First-principles data

compound	space group	system	experiment	theory	remark	result
Ni2GeO4	Fd-3m	-	-	GW (G0W0 from r²SCAN)	-	calculated maximum bandgap in the neighbourhood of the Fermi energy 3.538 eV; calculated E_gap (HOMO-LUMO) 3.538 eV
CaB2H8	P42/m, no. 84	neutral H monovacancy (site 3 of 3), 44-atom simulation cell	-	HSE	-	calculated maximum bandgap in the neighbourhood of the Fermi energy 3.079 eV; calculated E_gap (HOMO-LUMO) 2.209 eV; total magnetic moment per cell 1 Bohr magnetons; maximum site-projected spin moment 0.116 Bohr magnetons
ordered Hg0.125Zn0.875S	P3m1, no. 156	-	-	r²SCAN	-	calculated maximum bandgap in the neighbourhood of the Fermi energy 1.411 eV; calculated E_gap (HOMO-LUMO) 1.411 eV
RaSb2O6	P-31m, no. 162	Sn incorporated on the Sb sublattice, 1 of 12 replaced	-	GGA-PBEsol	doubtful: the cell isn't fully relaxed	calculated maximum bandgap in the neighbourhood of the Fermi energy 2.749 eV; calculated E_gap (HOMO-LUMO) 0.000 eV
MgCd4Se2Te3	Cm, no. 8	neutral Te-on-Cd antisite defect (site 4 of 4), 30-atom simulation cell	-	HSE	-	calculated maximum bandgap in the neighbourhood of the Fermi energy 1.465 eV; calculated E_gap (HOMO-LUMO) 1.465 eV
RbGaH2	Pnma, no. 62	Ge incorporated on the Ga sublattice, 1 of 16 replaced	-	HSE	-	calculated maximum bandgap in the neighbourhood of the Fermi energy 1.673 eV; calculated E_gap (HOMO-LUMO) 0.000 eV
LiCuIn2Se4	I-42m	neutral Se vacancy, 32-atom cell	undoped LiCuIn2Se4 (alloy, I-42d): band gap 1.5 eV	HSE	-	calculated maximum bandgap in the neighbourhood of the Fermi energy 0.974 eV; calculated E_gap (HOMO-LUMO) 0.974 eV
alpha-CuGaO2	-	-	band gap 2.55 eV (powder, optical absorption)	HSE	-	calculated maximum bandgap in the neighbourhood of the Fermi energy 2.427 eV; calculated E_gap (HOMO-LUMO) 2.427 eV
MgZn2Te3	P21, no. 4	Cd incorporated on the Zn sublattice (site 1 of 2), 1 of 8 replaced	-	HSE	-	calculated maximum bandgap in the neighbourhood of the Fermi energy 2.390 eV; calculated E_gap (HOMO-LUMO) 2.390 eV
ScInN2	C2/c	Si substituting for N (next to 3 In and 3 Sc), 1 in 16	-	HSE	-	calculated maximum bandgap in the neighbourhood of the Fermi energy 0.450 eV; calculated E_gap (HOMO-LUMO) 0.000 eV
Pb6S5Te	P-3m1, no. 164	neutral S monovacancy (site 3 of 3), 36-atom simulation cell	-	MVS	-	calculated maximum bandgap in the neighbourhood of the Fermi energy 0.366 eV; calculated E_gap (HOMO-LUMO) 0.286 eV
orthorhombic MgSiN2	Pna21, no. 33	Se incorporated on the N sublattice (site 2 of 2), 12.5% Se substitution	undoped MgSiN2 (wurtzite-type superstructure, orthorhombic, Pna21): band gap 5.6 eV (powder, X-ray absorption and emission spectroscopy)	HSE	-	calculated maximum bandgap in the neighbourhood of the Fermi energy 2.065 eV; calculated E_gap (HOMO-LUMO) 1.097 eV; total magnetic moment per cell 1 Bohr magnetons; maximum site-projected spin moment 0.078 Bohr magnetons
monoclinic Ga2Se3	-	C incorporated on the Ga sublattice (site 2 of 2), 1 of 12 replaced	undoped Ga2Se3 (β, Cc): band gap 1.98 eV (300 K, electrical)	CAM-B3LYP	-	calculated maximum bandgap in the neighbourhood of the Fermi energy 4.332 eV; calculated E_gap (HOMO-LUMO) 4.332 eV; total magnetic moment per cell 1 Bohr magnetons; maximum site-projected spin moment 0.532 Bohr magnetons
Hg2SnSiP4	I-4, no. 82	-	-	HSE	-	calculated maximum bandgap in the neighbourhood of the Fermi energy 1.194 eV; calculated E_gap (HOMO-LUMO) 1.194 eV
SiBiTe3	-	Ge incorporated on the Bi sublattice in a sheet, 1 of 6 replaced	-	HSE	-	calculated maximum bandgap in the neighbourhood of the Fermi energy 1.340 eV; total magnetic moment per cell 1 Bohr magnetons; maximum site-projected spin moment 0.120 Bohr magnetons
AgBiF4	I41md, no. 109	Pb incorporated on the Bi sublattice, 1 of 4 replaced	-	HSE	-	calculated maximum bandgap in the neighbourhood of the Fermi energy 3.156 eV; calculated E_gap (HOMO-LUMO) 1.255 eV; total magnetic moment per cell 1 Bohr magnetons; maximum site-projected spin moment 0.585 Bohr magnetons
Mg3Y2Si3N8	Pm, no. 6	-	-	r²SCAN0	-	calculated maximum bandgap in the neighbourhood of the Fermi energy 3.366 eV; calculated E_gap (HOMO-LUMO) 3.366 eV
Ca2MgS3	P-3m1	P substituting for S (next to 6 Ca), 1 in 12	-	r²SCAN	-	calculated maximum bandgap in the neighbourhood of the Fermi energy 2.132 eV; calculated E_gap (HOMO-LUMO) 0.000 eV
Pb7S5Se2	P-1, no. 2	neutral native Pb interstitial, 28-atom simulation cell	-	HSE	doubtful	calculated maximum bandgap in the neighbourhood of the Fermi energy 0.347 eV
MgP2H10O10	P-1	N substituting for P, 1 in 4	-	DFT-LDA	-	calculated maximum bandgap in the neighbourhood of the Fermi energy 5.181 eV; calculated E_gap (HOMO-LUMO) 5.181 eV
FrKAg2Te2	P-3m1, no. 164	S incorporated on the Te sublattice, 1 of 8 replaced	-	AM05	-	calculated maximum bandgap in the neighbourhood of the Fermi energy 0.286 eV; calculated E_gap (HOMO-LUMO) 0.286 eV
Ag2HgO4	I41/a	neutral O interstitial, 28-atom cell	-	PBE0	-	calculated maximum bandgap in the neighbourhood of the Fermi energy 2.525 eV; calculated E_gap (HOMO-LUMO) 2.525 eV
RbKNaSb	F-43m, no. 216	-	-	HSE	-	calculated maximum bandgap in the neighbourhood of the Fermi energy 1.357 eV; calculated E_gap (HOMO-LUMO) 1.357 eV
ordered AlTe0.5Se0.5	P3m1, no. 156	Zn incorporated on the Al sublattice (site 2 of 4), 1 of 16 replaced	-	HSE06+D3(BJ)	-	calculated maximum bandgap in the neighbourhood of the Fermi energy 1.115 eV; calculated E_gap (HOMO-LUMO) 0.000 eV